Simulation summary

Compound & Symmetry & Case & lab value & Theory & Remark & Result \\
\hline
Ta$_3$WMo$_2$ intermetallic & #123 & (1 1 0) surface plane, 9.0 Å slab & - & HSE06 & doubtful: it includes the strain energy of another functional's geometry & E$_{surf}$ 3.03 J m⁻² \\
Ta$_8$V$_3$Mo intermetallic & #107 & - & - & MACE-MPA-0 (machine-learned potential) & - & S-wave velocity of the polycrystalline material 1.770 km/s; elastic Debye temperature θ$_D$ 232.7 K \\
Ag$_2$ZnSnS$_4$ (silver zinc tin sulfide) & #121 & S-site I (I$_{\mathrm{S}}$), 1 out of 16 & - & LDA & - & substitutional energy 0.63 eV \\
AuCuZn2 & Pmmn & - & AuCuZn2 (Fm-3m): volume = 14.38 Å³/atom (diffraction) & PET-OMAD-S (machine-learned potential) & - & V/N 13.8 A^3/atom \\
VCo$_2$B$_4$ (vanadium cobalt boride) & #71 & - & - & r2SCAN+rVV10 & - & density of states within about 0.4 eV of the Fermi energy 0.345 states/eV per atom \\
Sr2PbO4-type Cd$_2$SnO$_4$ & - & Sn-site Ru (Ru$_{\mathrm{Sn}}$), 1 out of 4 & - & DD-r2SCANH & - & calculated energy of the lowest unoccupied state relative to the highest occupied state 2.130 eV; M$_{tot}$ per cell 2 μ_B; maximum site-projected spin moment 1.653 μ_B \\
Ba$_4$Sb$_3$ (barium antimonide) & #220 & neutral missing Ba atom (v$_{\mathrm{Ba}}$), 28-atom simulation cell, Ba-rich chemical potentials & - & HSE06 & doubtful: it includes the strain energy of another functional's geometry & formation energy 4.10 eV \\
(1 1 0) B$_2$PAs surface & #122 & 8.2 Å slab & - & HISS & doubtful: it includes the strain energy of another functional's geometry & E$_{surf}$ 2.00 J m⁻² \\
Au$_7$CuIn$_2$Sb$_2$ (gold copper indium antimonide) & #12 & neutral interstitial Cu (Cu$_{\mathrm{i}}$), simulation box of 24 atoms & - & PBEsol & doubtful: the cells may differ in a second way, such as a distortion that only some of them made, so their differences needn't come from the stated change & density of states within about 0.4 eV of the Fermi energy 0.376 states/eV per atom \\
Ca$_6$Zn$_5$Sn intermetallic & #71 & - & - & PBEsol & - & V/N 24.2 A^3/atom \\
InGeTe3 & P-31m & - & - & vdW-DF3-opt1 & doubtful: the gap is so narrow that the bands may be inverted & orientationally averaged effective hole mass (harmonic average) 0.232 m₀ \\
CdZn$_3$S$_3$Te & #8 & neutral missing Zn atom (v$_{\mathrm{Zn}}$) (site 1 of 3), simulation box of 32 atoms & - & HSE06 & - & calculated largest spacing between adjacent energy levels near the Fermi level 1.595 eV; calculated energy of the lowest unoccupied state relative to the highest occupied state 0.000 eV \\